r2SCAN meta-GGA run on Lu2Re2Si2C in C2/m finished: ΔH_f = -0.65 eV per atom
r2SCAN+rVV10 run on B2As4O9 in R3 finished: magnetic moment = 0.00 μB per atom
r2SCAN+rVV10 run on CdZn2CrTe4 in I222 finished: maximum on-site magnetic moment = 3.63 μ_B, spontaneous magnetization = 0.19 T, abs((N_↑ − N_↓)/(N_↑ + N_↓)) at E_F = 100 %, energy advantage of parallel spin alignment over the best alternative arrangement = 8 meV per magnetic atom
r2SCAN meta-GGA run on Li2TaN2F in Pmmn finished: V/N = 9.7 Å3/atom
r2SCAN meta-GGA run on Li12BaSr4 in P-6m2 finished: ΔH_f = 0.02 eV per atom
DFT (PBE) run on Li3BiO4 in P2/c finished: magnetic moment = 0.00 μB per atom
r2SCAN+U run on Tl2VF5 in P4/mmm finished: magnetic moment = 0.00 μB per atom
r2SCAN+rVV10 run on LiScTe2 in P-3m1 finished: calculated VBM–CBM gap = 0.78 eV
DFT (PBE) run on GdRh3Si2 in Imma finished: maximum on-site magnetic moment = 6.96 μ_B, spontaneous magnetization = 0.85 T, abs((N_↑ − N_↓)/(N_↑ + N_↓)) at E_F = 5 %, energy advantage of parallel spin alignment over the best alternative arrangement = 3 meV per magnetic atom
HSE06 hybrid DFT run on LiCd2InTe4 in I-42m finished: calculated lowest direct bandgap = 1.93 eV, density ρ = 5.16 g cm⁻³, energy above the convex hull of competing phases = 0 meV/atom
r2SCAN meta-GGA run on TaW2Ni2C3 in I4/mmm finished: V/N = 10.7 Å3/atom
r2SCAN meta-GGA run on V3GaH2 in Ama2 finished: compression modulus = 181 GPa
r2SCAN meta-GGA run on Lu2Pd2In in P4/mbm finished: ΔH_f = -0.91 eV per atom
DFT (PBE) run on Sm3AuO6 in P-1 (remark: 4f moments left out) finished: magnetic moment = 0.00 μB per atom
r2SCAN meta-GGA run on CuMnVO4 in Cmcm finished: V/N = 11.4 Å3/atom; vs observed: volume 11.67 Å³/atom (293 K, diffraction)
r2SCAN+U+rVV10 run on Mn2GeO5 in P-1 finished: calculated VBM–CBM gap = 0.27 eV
r2SCAN meta-GGA run on LiLa2BiO6 in P21/c finished: magnetic moment = 0.00 μB per atom
HSE06 hybrid DFT run on Rb2CaCl4 in I4/mmm finished: calculated VBM–CBM gap = 6.27 eV
r2SCAN meta-GGA run on LiNi2H3 in C2/c finished: energy above the convex hull of competing phases = 59 meV/atom, DOS at the Fermi level = 0.21 per eV per atom
rev-vdW-DF2 run on BaPbF4 in P4/nmm finished: magnetic moment = 0.00 μB per atom
r2SCAN+rVV10 run on K2Ra2V3F12 in P3m1 finished: density ρ = 5.40 g cm⁻³, energy above the convex hull of competing phases = 29 meV/atom, E_coh per atom = 5.02 eV per atom
r2SCAN+rVV10 run on NbOsSb in F-43m finished: modulus of elasticity in shear = 81 GPa, E-modulus = 213 GPa
r2SCAN meta-GGA run on CaTeO3 (calcium tellurite) in P21 finished: ion-clamped dielectric constant (r²SCAN) = 3.28
r2SCAN+U run on RbMnO2 in I-42d finished: ΔH_f = -1.79 eV per atom